First-principles data

compound, space group, experiment, functional, remark, result
W2Ta2C3N, "Fmm2, orthorhombic", -, PET-MAD-S 1.6 (machine-learned potential), -, Voigt–Reuss–Hill shear modulus 182.1 GPa; Young's modulus (Voigt–Reuss–Hill average) 449.1 GPa; maximum zone-centre vibrational frequency of the computational cell 613.5 cm⁻¹; ΔH_mix relative to TaWN2 (Pmm2) and TaWC2 (Pmm2) -116.1 meV/atom; Hill-averaged Poisson ratio 0.233; isotropic aggregate V_P 5.923 km s⁻¹
MgGeO3, "C2/m, monoclinic", "MgGeO3 (ilmenite structure, R-3): longitudinal speed of sound 7.97 km/s (polycrystal), transverse speed of sound 4.21 km/s (polycrystal)", SevenNet-0 (machine-learned potential), -, Voigt–Reuss–Hill shear modulus 63.66 GPa; Young's modulus (Voigt–Reuss–Hill average) 160.9 GPa; Hill-averaged Poisson ratio 0.264; isotropic aggregate V_P 6.822 km s⁻¹; S-wave velocity of the polycrystalline material 3.864 km s⁻¹; elastic Debye temperature θ_D 570.3 K
BiSbSe3, "R3m, rhombohedral", -, PET-OMat-S+D3(BJ) (machine-learned potential), -, Voigt–Reuss–Hill shear modulus 19.34 GPa; Young's modulus (Voigt–Reuss–Hill average) 49.75 GPa; C11 76.98 GPa; C12 24.83 GPa; C13 26.12 GPa; C33 48.86 GPa
FePtGeSi, P21, -, MACE-MPA-0 (machine-learned potential), -, Voigt–Reuss–Hill shear modulus 38.66 GPa; Young's modulus (Voigt–Reuss–Hill average) 104.0 GPa; Hill-averaged Poisson ratio 0.345; isotropic aggregate V_P 3.958 km s⁻¹; S-wave velocity of the polycrystalline material 1.925 km s⁻¹; elastic Debye temperature θ_D 267.2 K
S, P3221, "S (Fddd): Young's modulus 19.5 GPa; S (amorphous, glassy): Poisson's ratio 0.379 (273 K); S (orthorhombic, Fddd): shear modulus 5.3 GPa (single crystal, 298 K, isotropic average)", PBE+D3(BJ), -, Voigt–Reuss–Hill shear modulus 9.25 GPa; Young's modulus (Voigt–Reuss–Hill average) 23.29 GPa; Hill-averaged Poisson ratio 0.259
TiZrO4, "Pmc21, orthorhombic", "TiZrO4 (alloy, Pbcn): Young's modulus 161 GPa (impulse excitation on ceramics of several porosities)", DFT (PBEsol), -, Voigt–Reuss–Hill shear modulus 22.62 GPa; Young's modulus (Voigt–Reuss–Hill average) 57.64 GPa; Hill-averaged Poisson ratio 0.274; isotropic aggregate V_P 4.880 km s⁻¹; S-wave velocity of the polycrystalline material 2.721 km s⁻¹; elastic Debye temperature θ_D 341.7 K
Cd5S2Se2Te, "I-4m2, tetragonal", -, Stillinger-Weber (force field), -, Voigt–Reuss–Hill shear modulus 30.47 GPa; Young's modulus (Voigt–Reuss–Hill average) 76.75 GPa; C11 92.91 GPa; C12 27.29 GPa; C13 37.48 GPa; C33 88.23 GPa
In2Sc3N5, "C2/m, monoclinic", -, DFT (PBE), -, Voigt–Reuss–Hill shear modulus 110.9 GPa; Young's modulus (Voigt–Reuss–Hill average) 276.6 GPa
Ga2InSb3, "I-4m2, tetragonal", -, PET-MAD-S 1.6 (machine-learned potential), -, Voigt–Reuss–Hill shear modulus 25.45 GPa; Young's modulus (Voigt–Reuss–Hill average) 64.33 GPa; C11 83.73 GPa; C12 17.66 GPa; C13 34.35 GPa; C33 68.37 GPa
AgCuNi, "Cmcm, orthorhombic", -, MACE-MPA-0 (machine-learned potential), -, Voigt–Reuss–Hill shear modulus 43.51 GPa; Young's modulus (Voigt–Reuss–Hill average) 116.4 GPa; maximum zone-centre vibrational frequency of the computational cell 210.9 cm⁻¹; ΔH_mix relative to NiCu2 (I4/mmm) and NiAg2 (I4/mmm) 55.49 meV/atom; Hill-averaged Poisson ratio 0.337; isotropic aggregate V_P 4.360 km s⁻¹
GaIn3P4, "Amm2, orthorhombic", -, DFT (PBEsol), -, Voigt–Reuss–Hill shear modulus 35.75 GPa; Young's modulus (Voigt–Reuss–Hill average) 91.68 GPa; Hill-averaged Poisson ratio 0.282; Vickers hardness H_V from an empirical formula 5.399 GPa; isotropic aggregate V_P 5.033 km s⁻¹; S-wave velocity of the polycrystalline material 2.773 km s⁻¹
IrTiO4, "P21/c, monoclinic", -, SevenNet-l3i5 (machine-learned potential), -, Voigt–Reuss–Hill shear modulus 75.77 GPa; Young's modulus (Voigt–Reuss–Hill average) 205.1 GPa
FeCo3, P2/m, -, SevenNet-0 (machine-learned potential), -, Voigt–Reuss–Hill shear modulus 80.91 GPa; Young's modulus (Voigt–Reuss–Hill average) 190.5 GPa; Hill-averaged Poisson ratio 0.177; isotropic aggregate V_P 4.752 km s⁻¹; S-wave velocity of the polycrystalline material 2.977 km s⁻¹; elastic Debye temperature θ_D 444.6 K
HfSnGe2Si4O16, C2, -, SevenNet-0 (machine-learned potential), -, Voigt–Reuss–Hill shear modulus 22.34 GPa; Young's modulus (Voigt–Reuss–Hill average) 43.02 GPa; maximum zone-centre vibrational frequency of the computational cell 1067 cm⁻¹; ΔH_mix relative to SnGeSi2O8 (C2) and HfGeSi2O8 (C2) 0.178 meV/atom
PtPd3Ge2Si2, Pm, -, MACE-MPA-0 (machine-learned potential), -, Voigt–Reuss–Hill shear modulus 49.97 GPa; Young's modulus (Voigt–Reuss–Hill average) 133.0 GPa; Hill-averaged Poisson ratio 0.331
Au6Pt6W3Mo, "I4mm, tetragonal", -, MACE-MPA-0 (machine-learned potential), -, Voigt–Reuss–Hill shear modulus 46.82 GPa; Young's modulus (Voigt–Reuss–Hill average) 130.2 GPa; maximum zone-centre vibrational frequency of the computational cell 159.6 cm⁻¹
AlInO3, "R32, rhombohedral", -, MACE-MPA-0 (machine-learned potential), -, Voigt–Reuss–Hill shear modulus 86.36 GPa; Young's modulus (Voigt–Reuss–Hill average) 224.4 GPa; C11 331.6 GPa; C12 156.4 GPa; C13 109.4 GPa; C33 277.4 GPa
Ga4PAs2Sb, "Cm, monoclinic", -, PET-OMAD-S (machine-learned potential), -, Voigt–Reuss–Hill shear modulus 35.92 GPa; Young's modulus (Voigt–Reuss–Hill average) 90.44 GPa; Hill-averaged Poisson ratio 0.259; Vickers hardness H_V from an empirical formula 5.425 GPa; isotropic aggregate V_P 4.616 km s⁻¹; S-wave velocity of the polycrystalline material 2.634 km s⁻¹
IrCo, "C2/m, monoclinic", -, MACE-MPA-0 (machine-learned potential), -, Voigt–Reuss–Hill shear modulus 144.6 GPa; Young's modulus (Voigt–Reuss–Hill average) 368.9 GPa; maximum zone-centre vibrational frequency of the computational cell 232.6 cm⁻¹; ΔE_mix vs. P63/mmc Co and P63/mmc Ir -18.08 meV/atom; Hill-averaged Poisson ratio 0.275; isotropic aggregate V_P 5.349 km s⁻¹
MoCoGe2, "P21, monoclinic", -, PET-OMat-S (machine-learned potential), -, Voigt–Reuss–Hill shear modulus 67.89 GPa; Young's modulus (Voigt–Reuss–Hill average) 178.1 GPa; Hill-averaged Poisson ratio 0.312; isotropic aggregate V_P 5.346 km s⁻¹; S-wave velocity of the polycrystalline material 2.796 km s⁻¹; elastic Debye temperature θ_D 383.2 K
Zn2HgCdSe2S2, "Pm, monoclinic", -, MACE-MPA-0+D3(BJ) (machine-learned potential), -, Voigt–Reuss–Hill shear modulus 18.13 GPa; Young's modulus (Voigt–Reuss–Hill average) 49.31 GPa; maximum zone-centre vibrational frequency of the computational cell 294.6 cm⁻¹; ΔH_mix relative to CdHgZn2S4 (Pm) and CdHgZn2Se4 (Pm) 5.309 meV/atom
Y2ScInN4, I-4m2, -, r2SCAN meta-GGA, -, Voigt–Reuss–Hill shear modulus 109.3 GPa; Young's modulus (Voigt–Reuss–Hill average) 272.3 GPa; C11 316.1 GPa; C12 96.20 GPa; C13 115.1 GPa
Ga3Te2Se, "C2/m, monoclinic", -, PET-OMAD-S+D3(BJ) (machine-learned potential), -, Voigt–Reuss–Hill shear modulus 18.09 GPa; Young's modulus (Voigt–Reuss–Hill average) 45.25 GPa; Hill-averaged Poisson ratio 0.251
CuAu-type InCuSe2, -, "InCuSe2 (I-42d): shear modulus 21.81 GPa (polycrystal, 295 K, from pulse-echo speeds of sound), Young's modulus 58.94 GPa (polycrystal, 295 K, from pulse-echo speeds of sound)", DFT-LDA, doubtful, Voigt–Reuss–Hill shear modulus 23.46 GPa; Young's modulus (Voigt–Reuss–Hill average) 63.19 GPa; C11 107.8 GPa; C12 39.59 GPa; C13 58.69 GPa; C33 88.49 GPa